Simulation summary

anatase-type ZrO<sub>2</sub>, +2% biaxial strain in the (001) plane, other dimensions held; DFT (PBEsol); total (electronic + ionic) dielectric constant 19; vs lab value: ZrO2 (phase not stated): static permittivity = 25 (gate dielectric)
GaAlN2 in C2/m, on the lattice of ScAlN2; DFT (PBEsol); total (electronic + ionic) dielectric constant 83
Sc2InAlO6 in R3, at 4 GPa; r2SCAN meta-GGA; total (electronic + ionic) dielectric constant 14
Na<sub>2</sub>HgO<sub>2</sub> (sodium mercury oxide) in I4/mmm, no. 139, +2.4% biaxial strain in the (001) plane; DFT (PBE); total (electronic + ionic) dielectric constant 8
TiGeO<sub>4</sub> in Cmmm, no. 65, +2% biaxial strain in the (100) plane; DFT (PBE) (remark: doubtful); total (electronic + ionic) dielectric constant 247
AlN in F-43m, -0.8% biaxial strain in the (001) plane; DFT (PBEsol); total (electronic + ionic) dielectric constant 8; vs lab value: AlN (F-43m): static permittivity = 8.07 (film, from the ellipsometric dielectric function)
wurtzite MgTe, -3.6% biaxial strain in the (0001) plane, other dimensions held; DFT (PBEsol); total (electronic + ionic) dielectric constant 8; vs lab value: unstrained MgTe (β, wurtzite, P63mc): static permittivity = 6.1
ordered In<sub>0.5</sub>Sc<sub>0.5</sub>N in P3m1, no. 156; DFT (PBEsol) (remark: doubtful); total (electronic + ionic) dielectric constant 14
CuGaW<sub>2</sub>O<sub>8</sub> (copper gallium tungsten oxide) in P2, no. 3; DFT (PBEsol) (remark: doubtful); total (electronic + ionic) dielectric constant 24
1T-SnS<sub>2</sub>, -1.6% biaxial strain in the (0001) plane; PBE+D3(BJ); total (electronic + ionic) dielectric constant 15; vs lab value: unstrained SnS2 (P-3m1): static permittivity = 6.2 (along c, infrared reflectivity)
rhombohedral MoS<sub>2</sub>, at 2 GPa; PBE+D3(BJ); total (electronic + ionic) dielectric constant 14; vs lab value: MoS2 (2H, P63/mmc) at ambient pressure: static permittivity = 6.28 (along c, infrared reflectivity)
HfZrO4 in P-4m2; DFT (PBE) (remark: doubtful); total (electronic + ionic) dielectric constant 138; vs lab value: Hf0.5Zr0.5O2 (orthorhombic Pca2_1 (ferroelectric), Pca21): static permittivity = 32 (film, 10 nm, 300 K, capacitance-electric field measurement)
ordered In<sub>0.5</sub>Al<sub>0.5</sub>N in P3m1, no. 156; DFT (PBEsol) (remark: doubtful); total (electronic + ionic) dielectric constant 11
NaBiS<sub>2</sub> (sodium bismuth sulfide) in R-3m, no. 166, at 4.5 GPa; DFT (PBEsol); total (electronic + ionic) dielectric constant 31
ordered Mg<sub>0.5</sub>Zn<sub>0.5</sub>O in P4mm, no. 99; DFT (PBEsol); total (electronic + ionic) dielectric constant 16
CaF<sub>2</sub> (calcium fluoride) in Fm-3m, no. 225; r2SCAN meta-GGA; total (electronic + ionic) dielectric constant 7; vs lab value: static permittivity = 6.8 (fluorite, 298 K, colourless)
cubic ZnTe, +2% biaxial strain in the (001) plane, other dimensions held; DFT (PBE) (remark: doubtful); total (electronic + ionic) dielectric constant 13; vs lab value: unstrained ZnTe (zincblende, F-43m): static permittivity = 10.4
α-quartz SiO<sub>2</sub>; DFT (PBEsol); total (electronic + ionic) dielectric constant 5; vs lab value: static permittivity = 4.5 (quartz, at 1.8 GHz)
AgTaO<sub>3</sub> (silver tantalum oxide) in R-3c, no. 167; DFT (PBEsol) (remark: doubtful); total (electronic + ionic) dielectric constant 250; vs lab value: static permittivity = 150 (powder, dielectric measurement at 1 MHz)
rutile GeO<sub>2</sub>, -2% biaxial strain in the (001) plane; DFT (PBE); total (electronic + ionic) dielectric constant 14; vs lab value: unstrained GeO2 (P42/mnm): static permittivity = 14.5 (single crystal, in the basal plane, infrared reflectance)
ordered AlAs<sub>0.25</sub>P<sub>0.25</sub>Sb<sub>0.5</sub> in Pm, no. 6; DFT (PBE) (remark: doubtful); total (electronic + ionic) dielectric constant 13
Ba<sub>2</sub>CaMoO<sub>6</sub> (barium calcium molybdenum oxide) in I4/m, no. 87; DFT (PBE); total (electronic + ionic) dielectric constant 34
tetragonal ZrOS; DFT (PBEsol) (remark: doubtful); total (electronic + ionic) dielectric constant 21
ordered W<sub>0.5</sub>Mo<sub>0.5</sub>SeTe in P-6m2, no. 187, -2.25% biaxial strain in the (0001) plane, other dimensions held; PBE+D3(BJ) (remark: doubtful); total (electronic + ionic) dielectric constant 18